Calculated properties

formula	symmetry	system	method	remark	result	measured
BiSF	P3m1	-	HSE06+D3	doubtful: it relaxed to a cell whose proportions differ from the given one's by over 8%	volume per atom 21.4 Å³/atom	-
Cl₈HfTh	I4̄m2, tetragonal	+1.5% (110) biaxial strain, out-of-plane dimension fixed	DD-RSH-CAM	-	calculated direct gap E_g,dir 5.908 eV	-
SiTi₃Zn₂Zr₃	P6̄2m, hexagonal	-	DFT-LDA	-	DOS within ~0.2 eV of E_F 1.442 states/eV per atom	-
ordered Si₀.₅Sn₀.₅	R3̄m, rhombohedral	-1% [0001] uniaxial strain	GGA-PBEsol	-	DOS within ~0.2 eV of E_F 0.258 states/eV per atom; strain energy 0.843 meV per atom; axial stress under uniaxial loading (tensile positive) -1.016 GPa	-
1T-hafnium diselenide	-	+1.6% uniaxial deformation along [11̄00], cell otherwise fixed	DD-PBE0	-	calculated direct gap E_g,dir 1.979 eV	unstrained HfSe2 (1T, P-3m1): smallest direct gap 2.02 eV (reflectivity)
CdLiNaO₂	P3m1, trigonal	-	WC	-	calculated energy gap 0.94 eV	-
RhSn₂	Fm3̄m, cubic	-	LDA (VWN)	-	DOS within ~0.2 eV of E_F 0.402 states/eV per atom; ⟨v_F⟩ 8.197 10⁵ m/s	-
lanthanum tantalate	I4₁/a, tetragonal	under biaxial strain of +3.6% in the (001) plane	r2SCAN meta-GGA	-	volume per atom 14.8 Å³/atom	unstrained LaTaO4 (Cmc21): volume 13.70 Å³/atom (diffraction)
CuMo₂Ni	Pmm2, orthorhombic	-	HSE06 hybrid DFT	-	lowest zone-centre optic mode frequency (negative when imaginary) -64.91 cm-1	-
Au₂BiCa₂P	P3m1, trigonal	pressure: 4 GPa	r2SCAN meta-GGA	-	lowest zone-centre optic mode frequency (negative when imaginary) 50.42 cm-1	-
Ag3NbSeTe3	R3m	-	WC	doubtful: it includes the strain energy of another functional's geometry	E_f -0.13 eV per atom	-
PtSrTi	P4/nmm, tetragonal	-	SevenNet-l3i5 (machine-learned potential)	-	volume per atom 24.2 Å³/atom	-